Computed values

PBEsol predicts that K2PtBr4 in P4/mmm (remark: doubtful) has a harmonic average of the effective mass of holes over crystal directions of 3.349 m_e. rev-vdW-DF2 predicts that LuZn3PAs2 in P-6m2 (+1% uniaxial strain along [0001], other dimensions held) has a harmonic average of the effective mass of holes over crystal directions of 0.111 m_e, a total energy per atom referenced to zero strain of 1.112 meV/atom and a uniaxial tensile stress (negative in compression) of 1.370 GPa. PW91 predicts that awaruite (Ni3Fe) has a C12 of 154.2 GPa, a C44 of 124.8 GPa, a highest spin magnetic moment among all atomic sites of 2.847 μ_B, a ν_VRH of 0.293, a longitudinal wave velocity of the polycrystalline aggregate of 6.067 km s⁻¹ and a polycrystalline shear wave velocity of 3.281 km s⁻¹. Experiment gives Ni3Fe (Pm-3m) a C12 of 148 GPa (298 K), a C44 of 124 GPa (298 K) and an ordered moment of 2.97 μB (for Fe, neutron diffraction). WC predicts that Ni6SbSe2 in I4mm (at the lattice parameters of Ni6SbTe2) has a DOS near EF (about ±0.2 eV) of 0.962 states/eV per atom. LDA gives NbSn3S4Se4 in Pm a DOS near EF (about ±0.4 eV) of 0.334 states/eV per atom. PBE0@PBE predicts that palladium thiophosphate in P-3m1 (-0.5% isotropic strain within the (0001) plane) has a calculated E_gap of 3.25 eV. Experimentally, unstrained Pd3P2S8 (trigonal, P-3m1) has an optical gap of 2.2 eV (approximate). r2SCAN gives Sr3Ti2SnO9 in P4/mmm a ΔHf of -3.15 eV per atom. PBEsol predicts that an isolated sheet of BiAsSe2Te (at the lattice parameters of BiSbSe2Te) has a mean distance to the closest neighbouring atom of 2.818 Å, a distance between the outermost atomic planes of 6.784 Å and an avg. NN distance at the As site (6 neighbors) of 2.838 Å.